DFT results

crystal  symmetry  case  theory  remark  volume [Å³ per atom]  measured
alpha-Ga2O3  R-3c  +2% uniaxial strain along [0001]  DFT (LDA)  -  9.7  unstrained Ga2O3 (C2/m): volume 10.44 Å³/atom (273 K, diffraction)
Sc3GaC  Pm-3m  -  PBE+rVV10L  -  17.9  -
GaS  P63mc  -  PBE+D3(BJ)  -  21.5  GaS (P63/mmc): volume 21.57 Å³/atom (diffraction)
AuNiSn2  P-31m, No. 162  -  DFT-PBE  -  20.9  -
ordered In0.5Ga0.5N  P3m1, No. 156  -  PBE+D3  -  13.9  -
SnReS4  P2/m, No. 10  under an applied pressure of 2 GPa  r²SCAN+rVV10  -  19.3  -
Ba2ScNbO6  P4/mmm, No. 123  -  DFT-PBE  -  14.5  -
TiZr5N6  P-6m2  -  DFT-PBEsol  -  11.4  -
Li2Ta4O11  R-3c, No. 167  -  MACE-MPA-0 (machine-learned potential)  -  12.3  -
ordered Ge0.5Si0.5O2  P2/m, No. 10  -  SevenNet-l3i5 (machine-learned potential)  -  8.8  -
Ba3ZrTi2O9  Amm2  -1% uniaxial strain along [100]  rigid-ion Morse (force field)  doubtful  13.4  -
ordered Ge0.25Si0.75  Pmn21, No. 31  (001)-plane biaxial strain: +1.5%  MACE-MPA-0 (machine-learned potential)  -  21.4  -
Cs4AlNbBr12  R-3m  -  optB88-vdW  -  34.3  -
Ba2TiSnO6  P4/mmm, No. 123  (100)-plane biaxial strain: -1.6%  DFT (r2SCAN)  -  13.2  -
Ag3Sn  Fm-3m, No. 225  -  PET-OMat-S (machine-learned potential)  -  19.7  Ag3Sn (Pmmn): volume 18.49 Å³/atom (diffraction)
NbSnS4  Cmmm, No. 65  -  PW91  -  23.0  -
IrMn  Cmmm  -  DFT-PBEsol  not the ground state  13.6  IrMn (P4/mmm): volume 13.53 Å³/atom (diffraction)
GeBi2I2  R-3m, No. 166  -  r²SCAN+rVV10  -  34.1  -
GeNbCSn  Pmm2, No. 25  -  DFT (r2SCAN)  -  19.7  -
ordered W0.25Mo0.75S2  Pmm2, No. 25  -  GFN1-xTB (tight binding)  doubtful: it relaxed to a cell whose proportions differ from the given one's by over 8%  17.6  -
ZnGeN2  P-6m2, No. 187  -  PBE+D3(BJ)  -  12.9  ZnGeN2 (Pna21): volume 11.40 Å³/atom (diffraction)
Ho3V2Sn6  Pmmn  -  DFT-PBE  -  23.6  -
PbZrO3  Amm2, No. 38  (001)-plane biaxial strain: -1.6%  DFT (r2SCAN)  -  14.4  unstrained PbZrO3 (Amm2): volume 14.36 Å³/atom (diffraction)
BiRuO3  R3c, No. 161  (0001)-plane biaxial strain: +1.5%  DFT (r2SCAN)  -  12.2  -
Si2GeO6  C2, No. 5  under uniaxial strain of -1% in the [010] direction  DFT-PBE  -  13.4  -
Ti4Nb3Al9  P4/mmm  -2% biaxial strain in the (001) plane  PET-OMAD-S (machine-learned potential)  -  15.6  -
Sn2SrTi3O9  Cmmm  at 4 GPa  DFT (LDA)  -  11.4  -
CeZr  R-3m, No. 166  -  DFT-PBEsol  doubtful  23.9  -
TiMoN2  Pmm2, No. 25  -  DFT-PBEsol  -  9.6  -
ordered Li2Mg0.25Hg0.75Co  P-42m, No. 111  -  DFT-PBE  -  15.2  -
KSn3P3  Pnma, No. 62  under uniaxial strain of -3.6% in the [010] direction  PET-MAD-S 1.6 (machine-learned potential)  -  29.0  -
sinoite (Si2N2O)  -  (001)-plane biaxial strain: -1.6%  DFT (r2SCAN)  -  11.5  unstrained Si2N2O (Cmc21): volume 11.82 Å³/atom (diffraction)